First-principles data

[GW (G0W0 from PBE)] rhombohedral KNbO3 (R3m): calculated smallest valence-to-conduction band gap at the same k-point = 4.835 eV
[DFT-HSE06] CdSnO3 (R32), +3% biaxial strain in the (0001) plane, other dimensions held: calculated smallest valence-to-conduction band gap at the same k-point = 1.922 eV; vs expt.: unstrained CdSnO3 (Pnma): band gap = 3.0 eV (powder)
[DFT (LDA)] BiTeCl (P63mc), +1.5% biaxial strain in the (0001) plane: calculated smallest valence-to-conduction band gap at the same k-point = 0.973 eV; vs expt.: unstrained BiTeCl (polar hexagonal layered, P63mc): band gap = 0.7 eV (optical spectroscopy)
[PBEsol+U] ordered PbHf0.5Ti0.5O3 (I4mm): calculated smallest valence-to-conduction band gap at the same k-point = 2.693 eV
[HSE03] anatase TiO2 (I41/amd): calculated smallest valence-to-conduction band gap at the same k-point = 3.716 eV; vs expt.: smallest direct gap = 3.5 eV (anatase)
[DFT-r2SCAN] Li2AgF3 (C2/m): calculated smallest valence-to-conduction band gap at the same k-point = 2.672 eV
[GW (G0W0 from PBE)] ordered In0.5Ga0.5S (P6_3mc): calculated smallest valence-to-conduction band gap at the same k-point = 1.921 eV
[HSE06@PBE] Cs2S (Pnma): calculated smallest valence-to-conduction band gap at the same k-point = 3.349 eV
[HSE06@PBE] ordered AlTe0.25Se0.625S0.125 (P3m1): calculated smallest valence-to-conduction band gap at the same k-point = 2.016 eV
[DFT-PBEsol] ordered LiTa0.5Nb0.5O3 (P4/m), at 8 GPa: calculated smallest valence-to-conduction band gap at the same k-point = 2.250 eV
[GLLB-SC] ordered GaSe0.25S0.75 (P3m1), -0.75% biaxial strain in the (0001) plane: calculated smallest valence-to-conduction band gap at the same k-point = 2.615 eV
[HSE06@PBE] MgCdPb2O4 (P4mm), at 6 GPa: calculated smallest valence-to-conduction band gap at the same k-point = 2.137 eV
[PBE+D3] Bi3SbTe6 (R3m), +0.5% biaxial strain in the (001) plane: calculated smallest valence-to-conduction band gap at the same k-point = 0.168 eV
[HSEsol] rock-salt MgS, -0.5% uniaxial strain along [001]: calculated smallest valence-to-conduction band gap at the same k-point = 4.869 eV
[HSE06@PBE] MgZnSSe (P3m1), +1.5% biaxial strain in the (0001) plane: calculated smallest valence-to-conduction band gap at the same k-point = 2.558 eV
[PBE+D3(BJ)] MoSSe (Cm), +1.5% biaxial strain in the (100) plane, other dimensions held: calculated smallest valence-to-conduction band gap at the same k-point = 1.101 eV
[DFT-HSE06] CaTiO2Se (P4/mmm): calculated smallest valence-to-conduction band gap at the same k-point = 2.061 eV
[DFT-HSE06] C (Fd-3m): calculated smallest valence-to-conduction band gap at the same k-point = 6.981 eV; vs expt.: smallest direct gap = 7.4 eV (diamond, 298 K)
[DFT-PBEsol] ordered Mg0.25Zn0.75O (P3m1), -2% biaxial strain in the (0001) plane: calculated smallest valence-to-conduction band gap at the same k-point = 1.085 eV; vs expt.: Mg0.25Zn0.75O (alloy, wurtzite, P63mc): band gap = 3.8 eV (film, 300 K, optical absorption)
[HSE06@PBE] LaTaO4 (P2/c), on the lattice of YTaO4: calculated smallest valence-to-conduction band gap at the same k-point = 6.153 eV
[GW (G0W0 from PBE)] 3C-SiC (F-43m), +1% biaxial strain in the (001) plane: calculated smallest valence-to-conduction band gap at the same k-point = 5.543 eV; vs expt.: unstrained SiC (cubic, F-43m): smallest direct gap = 6.0 eV (300 K)
[DFT-PBEsol] ordered W0.75Mo0.25O3 (P4/mmm), -3% uniaxial strain along [001], other dimensions held: calculated smallest valence-to-conduction band gap at the same k-point = 0.191 eV
[DFT-r2SCAN] Sr3HfTiO7 (I4mm), +2.4% biaxial strain in the (001) plane, other dimensions held: calculated smallest valence-to-conduction band gap at the same k-point = 2.506 eV
[DFT-PBE] Na2Bi2O3Se (Imm2): calculated smallest valence-to-conduction band gap at the same k-point = 1.694 eV